According to DFT (PBEsol), ZnSe (Fm-3m) has a density of states within about 0.2 eV of the Fermi level of 0.336 states/eV per atom, a mean Fermi velocity of 5.185 10⁵ m/s, a shear modulus (Hill average) of 39.32 GPa, a Young's modulus (Hill average) of 101.9 GPa, an elastic constant C11 of 140.4 GPa and an elastic constant C12 of 54.46 GPa. When ZnSe (F-43m) is measured, the shear modulus is 29.1 GPa and the Young's modulus is 70.3 GPa (polycrystal, CVD material).
At the DFT-LDA level, GaBNP (P3m1) (at 1.5 GPa) shows a density of states within about 0.2 eV of the Fermi level of 0.147 states/eV per atom.
At the DFT (r2SCAN) level, Co3Al5 (Pm) (+2% biaxial strain in the (001) plane) shows a density of states within about 0.2 eV of the Fermi level of 0.647 states/eV per atom.
According to DFT (PBEsol), Fe₂PBr (R3̄m) (at 6 GPa) (remark: doubtful) has a density of states within about 0.2 eV of the Fermi level of 0.495 states/eV per atom and a spin polarisation near the Fermi level of -58.77 %.
At the DFT (PBEsol) level, CaCeRu₂O₆ (R32) (at 2 GPa) shows a density of states within about 0.2 eV of the Fermi level of 0.602 states/eV per atom, a spin polarisation near the Fermi level of -50.66 % and a largest spin moment on one atom of 0.739 μB.
According to PW91, Ta2SiGe (Pmmm) (on the lattice of Hf2SiGe) has a density of states within about 0.2 eV of the Fermi level of 0.577 states/eV per atom.
At the DFT (PBEsol) level, FeB (Pnma) ((010)-plane biaxial strain: +1%) shows a density of states within about 0.2 eV of the Fermi level of 0.785 states/eV per atom, a spin polarisation near the Fermi level of -74.82 %, a largest spin moment on one atom of 1.192 μB, an energy relative to the unstrained cell of 1.925 meV/atom and a mean in-plane stress, positive in tension of 4.011 GPa. As measured, unstrained FeB (Pnma) has an ordered moment of 1.1 μB (for Fe, 4 K, magnetisation).
At the PBE+D3(BJ) level, InGa2N2As (P3m1) (-3% biaxial strain in the (11-20) plane) shows a density of states within about 0.2 eV of the Fermi level of 0.106 states/eV per atom.
According to DFT (r2SCAN), a sheet of ReMoS4 has a density of states within about 0.2 eV of the Fermi level of 0.470 states/eV per atom.
According to DFT (r2SCAN), C11b WSi₂ ((001)-plane biaxial strain: -0.5%) has a density of states within about 0.2 eV of the Fermi level of 0.070 states/eV per atom.
At the rev-vdW-DF2 level, HfTe₂ (P3̄m1) ((0001) plane strained biaxially by +2%, remaining dimensions unchanged) shows a density of states within about 0.2 eV of the Fermi level of 0.178 states/eV per atom, a mean Fermi velocity of 3.467 10⁵ m/s, an energy relative to the unstrained cell of 7.423 meV/atom and a mean in-plane stress, positive in tension of 1.863 GPa.
According to DFT (PBEsol), NbVN₂ (P4/mmm) has a density of states within about 0.2 eV of the Fermi level of 0.727 states/eV per atom and a mean Fermi velocity of 4.897 10⁵ m/s.
At the DFT (r2SCAN) level, Pb₂SbTaO₆ (P4/mmm) (at 8 GPa) shows a density of states within about 0.2 eV of the Fermi level of 0.206 states/eV per atom.
According to DFT (PBE), Bi2FeAlO6 (Fm-3m) (remark: doubtful) has a density of states within about 0.2 eV of the Fermi level of 0.430 states/eV per atom, a spin polarisation near the Fermi level of -97.16 % and a largest spin moment on one atom of 0.889 μB.
According to DFT (r2SCAN), Ni₂Si (Fm3̄m) (constrained to the Pd₂Si lattice) has a density of states within about 0.2 eV of the Fermi level of 0.572 states/eV per atom, a mean Fermi velocity of 5.212 10⁵ m/s, a spin polarisation near the Fermi level of 26.35 %, a shear modulus (Hill average) of 33.16 GPa, a Young's modulus (Hill average) of 81.38 GPa and an elastic constant C11 of 84.50 GPa. In the lab, unstrained Ni2Si (Pnma) shows a Young's modulus of 160.88 GPa.
At the DFT (PBEsol) level, WTi₂ (I4/mmm) ((001)-plane biaxial strain: -0.75%) shows a density of states within about 0.2 eV of the Fermi level of 1.676 states/eV per atom, a mean Fermi velocity of 2.803 10⁵ m/s, an energy relative to the unstrained cell of 1.201 meV/atom and a mean in-plane stress, positive in tension of -1.629 GPa.
According to DFT-LDA, Ag5InSn2 (Pmm2) has a density of states within about 0.2 eV of the Fermi level of 0.267 states/eV per atom.
At the DFT (PBEsol) level, Fe₃PtNi₄ (P4/mmm) shows a density of states within about 0.2 eV of the Fermi level of 0.761 states/eV per atom, a spin polarisation near the Fermi level of -55.14 % and a largest spin moment on one atom of 2.795 μB.
According to DFT (PBE), WOs₂Al (Fm3̄m) has a density of states within about 0.2 eV of the Fermi level of 0.711 states/eV per atom and a mean Fermi velocity of 3.314 10⁵ m/s.
At the DFT (PBEsol) level, SnGeCO (P3m1) (remark: doubtful) shows a density of states within about 0.2 eV of the Fermi level of 0.067 states/eV per atom.
According to DFT-LDA, Ti₂AlC MAX phase has a density of states within about 0.2 eV of the Fermi level of 0.339 states/eV per atom.
According to DFT (PBEsol), Rb2SbBr6 (Fm-3m) (-3% biaxial strain in the (001) plane, other dimensions held) has a density of states within about 0.2 eV of the Fermi level of 0.282 states/eV per atom, an energy relative to the unstrained cell of 7.291 meV/atom and a mean in-plane stress, positive in tension of -1.258 GPa.
According to DFT (PBE), PtNi₅Al₂ (R3̄m) (remark: doubtful) has a density of states within about 0.2 eV of the Fermi level of 0.771 states/eV per atom.
At the DFT-LDA level, Pd₆SiGe₂ (P3) shows a density of states within about 0.2 eV of the Fermi level of 0.225 states/eV per atom.